Task: estimate the GGA-PBEsol result for tetragonal ZrTi2N3 [I4/mmm].
Answer: average DOS within approximately ±0.2 eV of the Fermi level 0.374 states/eV per atom, G_VRH 175.7 GPa, VRH-averaged elastic modulus E 434.6 GPa, c11 513.1 GPa, c12 214.8 GPa and c13 114.4 GPa

Task: estimate the GGA-PBEsol result for rhombohedral In7P2As4Sb [R3m].
Answer: cell volume per atom 28.2 Å³ per atom

Q: What does r²SCAN give for tetragonal In3Ru [P4_2/mnm] (+2.4% strain applied along the [110] axis)?
A: The a-axis length is 7.099 Å, the cell parameter along the c axis is 7.210 Å, the theoretical density is 8.147 g cm⁻³, the average nearest-neighbor distance is 2.680 Å, the minimum distance from In to its nearest neighbors is 2.655 Å and the d_max from In to its first coordination shell is 2.788 Å.
As measured, unstrained In3Ru (P42/mnm) has a = 7.003, c = 7.247 Å (diffraction).

Q: What does GGA-PBEsol give for rhombohedral AlAu3In3As7 [R3m]?
A: The calculated energy band gap is 0.00 eV.

Task: estimate the TPSS result for ScVO4 [Cmcm].
Answer: calculated energy band gap 3.11 eV
In experiments on ScVO4 (I41/amd), the optical gap is 3.49 eV (77 K, lowest band of the luminescence excitation spectrum).

Task: estimate the MS1 result for trigonal Na3F2Cl [P-3m1].
Answer: cell volume per atom 15.4 Å³ per atom

Task: estimate the GGA-PBEsol result for cadmium silicon phosphide chalcopyrite.
Answer: lowest Γ-point phonon frequency excluding acoustic modes (imaginary reported as negative) 63.93 cm⁻¹

Q: What does HSE give for Ga3PAs2 [Imm2]?
A: The calculated energy band gap is 1.82 eV.

Task: estimate the PET-OMAD-S (machine-learned potential) result for monoclinic BiScKCsSe4 [P2/m].
Answer: lowest Γ-point phonon frequency excluding acoustic modes (imaginary reported as negative) 42.24 cm⁻¹

Task: estimate the rMS-RPBEl result for D03 GaFe3.
Answer: cell volume per atom 11.9 Å³ per atom
As measured, GaFe3 (Pm-3m) has a volume of 12.45 Å³/atom (diffraction).

Task: estimate the rev-vdW-DF2 result for orthorhombic RuPdCaSi2 [F222].
Answer: average DOS within approximately ±0.4 eV of the Fermi level 0.419 states/eV per atom

Q: What does r²SCAN give for NaRbBi2Te4 [C2]?
A: The cell volume per atom is 39.9 Å³ per atom.

Q: What does GGA-PBEsol give for wurtzite H4NF (12 GPa) (remark: without LO-TO splitting)?
A: The highest-frequency Γ mode without LO–TO splitting is 3249 cm⁻¹.
As measured, H4NF (P63mc) at ambient pressure has a highest zone-centre phonon of 2876 cm⁻¹ (powder, Raman spectroscopy).

Task: estimate the r²SCAN result for hexagonal NbTaCN [P-6m2].
Answer: phonon resistivity ρ_ph perpendicular to c at T = 300 K 25.93 μΩ cm, ρ_ph(300 K) along c 81.70 μΩ cm, λ_e-ph 0.567 and average distance an electron travels between collisions at 300 K 3.748 nm

Q: What does GGA-PBEsol give for tetragonal BeS (beryllium sulfide) [P4_2/mnm] (biaxially strained by +4.5% in the (001) plane)?
A: The total energy per atom referenced to zero strain is 29.58 meV/atom and the mean in-plane stress (negative in compression) is 7.030 GPa.

Q: What does HSE give for cubic InPtHfLi [F-43m]?
A: The lowest Γ-point phonon frequency excluding acoustic modes (imaginary reported as negative) is 138.9 cm⁻¹.

Task: estimate the r2SCAN+rVV10 result for rhombohedral GeAs2Te4 [R-3m] (biaxially strained by -1.2% in the (0001) plane).
Answer: out-of-plane strain normal to (0001) 1.308 %

Task: estimate the HSE result for MnGaO3 [P63/mmc] (remark: doubtful: the run may have ended in a false, metastable or unconverged electronic or spin state).
Answer: lowest Γ-point phonon frequency excluding acoustic modes (imaginary reported as negative) -1893 cm⁻¹

Task: estimate the B3LYP+SOC result for pyrochlore calcium pyrotantalate (-1.5% strain applied along the [111] axis).
Answer: cell volume per atom 13.1 Å³ per atom
Experiment gives unstrained Ca2Ta2O7 (Fd-3m) a volume of 12.67 Å³/atom (diffraction).

Task: estimate the PBE0 result for trigonal Hg4Cd2STe5 [P3m1] (+1.5% strain applied along the [1-100] axis) (remark: doubtful).
Answer: calculated direct gap E_g,dir 0.494 eV

Q: What does r2SCAN+SOC give for trigonal Al2Cu3PdZr2 [P3m1]?
A: The average DOS within approximately ±0.2 eV of the Fermi level is 0.363 states/eV per atom.

Task: estimate the HSE result for trigonal ordered In0.5Ga0.25Al0.25N [P3m1].
Answer: calculated direct gap E_g,dir 1.607 eV

Task: estimate the HSE result for tetragonal ordered Hf0.5Ti0.5Sn [P4/mmm].
Answer: average DOS within approximately ±0.2 eV of the Fermi level 0.361 states/eV per atom and mean Fermi velocity ⟨v_F⟩ 5.000 10⁵ m/s

Task: estimate the r2SCAN+D3(BJ)-ATM result for tetragonal VMgGe [P4/nmm].
Answer: average DOS within approximately ±0.2 eV of the Fermi level 0.491 states/eV per atom

Task: estimate the r2SCAN+rVV10 result for trigonal Ga2Pt2ScSr [P-3m1].
Answer: average DOS within approximately ±0.2 eV of the Fermi level 0.543 states/eV per atom

Q: What does MACE-MPA-0 (machine-learned potential) give for As2O2Te [I4/mmm]?
A: The cell volume per atom is 16.0 Å³ per atom.

Q: What does LDA (VWN) give for BeZnSTe [R3m] (+1.6% uniaxial strain along [0001], other dimensions held)?
A: The calculated direct gap E_g,dir is 0.793 eV.

Task: estimate the rVV10 result for trigonal SnB2O3Cl2 [P31m].
Answer: calculated energy band gap 2.25 eV

Q: What does SCAN0 give for tetragonal CuAg2AsSe4 [I-4]?
A: The cell volume per atom is 24.0 Å³ per atom.

Q: What does GGA-PBEsol give for tetragonal SnIn2MgAs4 [I-42m] (biaxially strained by +1.5% in the (001) plane)?
A: The lowest Γ-point phonon frequency excluding acoustic modes (imaginary reported as negative) is 54.74 cm⁻¹.

Task: estimate the SCAN+rVV10 result for cubic Al2Y6C [Fm-3m] (using the Y6Al2O cell parameters) (remark: doubtful: the average over energy may be far from the value at the Fermi level itself, and can even change the other way).
Answer: average DOS within approximately ±0.2 eV of the Fermi level 0.630 states/eV per atom

Task: estimate the MACE-MPA-0 (machine-learned potential) result for tetragonal Sr2NaSbO [P4/mmm].
Answer: lowest Γ-point phonon frequency excluding acoustic modes (imaginary reported as negative) 59.85 cm⁻¹